Computed values

* Ba₂Sb₂S₅ (P2₁/c): LDA volume 26.2 Å³/atom
* 18R-ZnS (R3m): r2SCAN volume 19.6 Å³/atom [experiment: ZnS (4-layer polytype, P63mc): volume = 19.81 Å³/atom (diffraction)]
* Ga4NAs3 (Amm2): HSE06 volume 19.7 Å³/atom
* GaN (R3m): r²SCAN+D3(BJ) volume 11.3 Å³/atom [experiment: GaN (P63mc): volume = 11.52 Å³/atom (diffraction)]